Simulation summary

At the DFT (r2SCAN) level, Na2CuAsS4 (I-42m) (remark: without LO-TO splitting) shows a highest optical phonon frequency at Γ of 379 1/cm.

At the DFT (LDA) level, ordered MoS₁.₇₅Te₀.₂₅ (R3m, no. 160) (remark: without LO-TO splitting) shows a highest optical phonon frequency at Γ of 449 1/cm.

According to DFT (r2SCAN), cubic Hf₃N₄ (uniaxial [110] strain of +1.5%) (remark: without LO-TO splitting) has a highest optical phonon frequency at Γ of 701 1/cm.

At the PET-MAD-S 1.6 (machine-learned potential) level, In4AlAsSb4 (R3m) (remark: without LO-TO splitting) shows a highest optical phonon frequency at Γ of 321 1/cm.

According to hybrid DFT (HSE06), RuAl5 (P-62m) (remark: without LO-TO splitting) has a highest optical phonon frequency at Γ of 412 1/cm.

According to DFT-PBEsol, Mg₂Zn₅S₇ (R3m, no. 160) (lattice parameters set to Mg₂Cd₅S₇ values) (remark: without LO-TO splitting) has a highest optical phonon frequency at Γ of 333 1/cm.

At the GFN1-xTB (tight binding) level, SnSi3 (Pmmn) (-0.75% biaxial strain in the (010) plane) (remark: without LO-TO splitting) shows a highest optical phonon frequency at Γ of 495 1/cm.

At the hybrid DFT (HSE06) level, Zn₂CuAl₃ (P3̄m1, no. 164) (remark: without LO-TO splitting) shows a highest optical phonon frequency at Γ of 254 1/cm.

According to PET-OMat-S (machine-learned potential), CrMo4 (R-3m) (remark: without LO-TO splitting) has a highest optical phonon frequency at Γ of 234 1/cm.

According to PET-OMat-S (machine-learned potential), SnGe₄C (I4̄m2, no. 119) (remark: without LO-TO splitting) has a highest optical phonon frequency at Γ of 459 1/cm.

At the DFT-PBEsol level, AgVF6 (C2/m) (+2% uniaxial strain along [010]) (remark: without LO-TO splitting) shows a highest optical phonon frequency at Γ of 620 1/cm.

At the hybrid DFT (HSE06) level, YSc₂AlN₄ (Pmmm, no. 47) (remark: without LO-TO splitting) shows a highest optical phonon frequency at Γ of 668 1/cm.

According to MACE-MPA-0 (machine-learned potential), Na₂AsInTe₄ (P2/m, no. 10) (remark: without LO-TO splitting) has a highest optical phonon frequency at Γ of 171 1/cm.

At the r²SCAN+D3(BJ) level, antiferroelectric KCN (+6.75% shear, axes [001] and [100]) (remark: without LO-TO splitting) shows a highest optical phonon frequency at Γ of 2143 1/cm.

At the hybrid DFT (HSE06) level, inverse Heusler Mn₂FeAl (F4̄3m, no. 216) (lattice parameters set to Mn₂FeGa values) (remark: doubtful; without LO-TO splitting) shows a highest optical phonon frequency at Γ of 274 1/cm.

At the DFT (r2SCAN) level, Sn5Ge4Si (Imm2) (at 2 GPa) (remark: without LO-TO splitting) shows a highest optical phonon frequency at Γ of 356 1/cm.

At the hybrid DFT (HSE06) level, MgAgAl₄ (C2/m, no. 12) (+1.6% (001) biaxial strain) (remark: without LO-TO splitting) shows a highest optical phonon frequency at Γ of 316 1/cm.

At the DFT (r2SCAN) level, ordered Cd₀.₂₅Zn₀.₇₅S₀.₇₅Te₀.₂₅ (Cm, no. 8) (uniaxial [100] strain of -1.5%) (remark: without LO-TO splitting) shows a highest optical phonon frequency at Γ of 307 1/cm.

According to DFT (r2SCAN), Mg2PN3 (Cmc21) (+1% uniaxial strain along [001]) (remark: without LO-TO splitting) has a highest optical phonon frequency at Γ of 1003 1/cm.

According to hybrid DFT (HSE06), ordered Mg₀.₅Hg₀.₅S₀.₇₅Se₀.₂₅ (R3m, no. 160) (-2% (112̄0) biaxial strain) (remark: without LO-TO splitting) has a highest optical phonon frequency at Γ of 373 1/cm.

At the HSE12 level, AcSCl (F4̄3m, no. 216) ((111) in-plane biaxial strain of +1%, no out-of-plane cell relaxation) (remark: without LO-TO splitting) shows a highest optical phonon frequency at Γ of 216 1/cm.

According to DFT (r2SCAN), Zr₄Ga₃Si₅ (Cm, no. 8) (remark: without LO-TO splitting) has a highest optical phonon frequency at Γ of 374 1/cm.

At the hybrid DFT (HSE06) level, Cd₄HgZnTe₆ (P3m1, no. 156) (remark: without LO-TO splitting) shows a highest optical phonon frequency at Γ of 180 1/cm.

According to r²SCAN+D3(BJ), AgI (P3̄m1, no. 164) (remark: without LO-TO splitting) has a highest optical phonon frequency at Γ of 122 1/cm. In the lab, AgI (P63mc) shows a highest zone-centre phonon of 112 cm⁻¹ (nanostructure, Raman scattering).